DFT results

ZrW₁₇Se₃₆ (P6̄m2, no. 187) was studied in r²SCAN+rVV10, where its volume equals 20.8 A^3/atom.

Bi₂Sn₃Te₆ (R3̄m, no. 166) was studied in hybrid DFT (HSE06), where its volume equals 33.8 A^3/atom.

Experimentally, Sr8Fe3N8 (C2/m) has a volume of 18.96 Å³/atom (295 K, diffraction). Sr8Fe3N8 (C2/m) was studied in DFT (r2SCAN), where its volume equals 18.8 A^3/atom.

When ZnIn2S4 (P-3m1) is measured, the volume is 22.63 Å³/atom (diffraction). Within r²SCAN+rVV10, hexagonal ZnIn₂S₄ (P3̄m1, no. 164) is found to have a volume of 23.1 A^3/atom.

Within DFT (r2SCAN), Th2C3 (I-43d) is found to have a volume of 15.7 A^3/atom.

Within DFT (r2SCAN), Ir₂Al (Pnma, no. 62) is found to have a volume of 13.8 A^3/atom.

LaYCu₃ (Cmcm, no. 63) was studied in DFT (r2SCAN), where its volume equals 21.1 A^3/atom.

Within r²SCAN+rVV10, In15RhGe16Te48 (P312) is found to have a volume of 31.6 A^3/atom.

Be₃₂Se₃₁Cl (P4̄3m, no. 215) was studied in DFT (r2SCAN), where its volume equals 17.2 A^3/atom.

Within r²SCAN+rVV10, Zr₄C₃N (R3̄m, no. 166) is found to have a volume of 12.8 A^3/atom.

Within DFT (r2SCAN), ZrMoN2 (P63/mmc) is found to have a volume of 11.0 A^3/atom.

Within r²SCAN+rVV10, AgBe₂AlTe₄ (I4̄, no. 82) is found to have a volume of 26.0 A^3/atom.

Within DFT (r2SCAN), CdAlAsSe (Pca2₁, no. 29) is found to have a volume of 25.4 A^3/atom.

Li₃Cu₆Al (P2₁/m, no. 11) was studied in DFT (r2SCAN), where its volume equals 12.4 A^3/atom.

CaCu₄Ag (Cmmm, no. 65) was studied in DFT (r2SCAN), where its volume equals 15.9 A^3/atom.

Cd(HF₂)₂ (Fddd, no. 70) was studied in r²SCAN+rVV10, where its volume equals 10.0 A^3/atom.

Experimentally, VPd3 (I4/mmm) has a volume of 14.34 Å³/atom (diffraction). VPd₃ (Pm3̄m, no. 221) was studied in DFT (r2SCAN), where its volume equals 14.6 A^3/atom.

Within DFT (r2SCAN), Mn6GaGe (P-6m2) is found to have a volume of 13.8 A^3/atom.

Within DFT (r2SCAN), Ta₄Nb₂W₃ (P3̄m1, no. 164) is found to have a volume of 17.2 A^3/atom.

Measurements on K2S2O6 (P321) find a volume of 17.40 Å³/atom (diffraction). Within DFT (r2SCAN), K₂S₂O₆ (P321, no. 150) is found to have a volume of 17.3 A^3/atom.

Within r²SCAN+U, Fe17O18 (P-1) is found to have a volume of 10.3 A^3/atom.

Zr3Ir5Be2 (P4/mbm) was studied in DFT (r2SCAN), where its volume equals 15.0 A^3/atom.

BaCrTeO6 (C2) was studied in r²SCAN+U, where its volume equals 14.8 A^3/atom.

Within r²SCANh, LuTi₁₅O₃₂ (P4̄m2, no. 115) is found to have a volume of 11.6 A^3/atom.